YHfP2 [R-3m] by DFT-r2SCAN -> volume 20.1 Å³ per atom
scheelite-type NaIO4 [I41/a] by DFT-r2SCAN -> volume 13.9 Å³ per atom [measured: volume 14.18 Å³/atom (diffraction)]
KTbTe4 [P4/nbm] by r2SCAN+rVV10 -> volume 33.5 Å³ per atom
SrMgBiH [P4/nmm] by DFT-r2SCAN -> volume 24.2 Å³ per atom
SrCaAs$_2$ [P$\bar{6}$2m] by r2SCAN+rVV10 -> volume 28.4 Å³ per atom
Pd$_3$Se [Cmcm] by DFT-r2SCAN -> volume 16.7 Å³ per atom
YbMg2Cu9 [P63/mmc] by DFT-r2SCAN -> volume 14.2 Å³ per atom
C$_{12}$H$_{15}$N$_3$O$_7$S [P2$_1$] by r2SCAN+rVV10 -> volume 8.9 Å³ per atom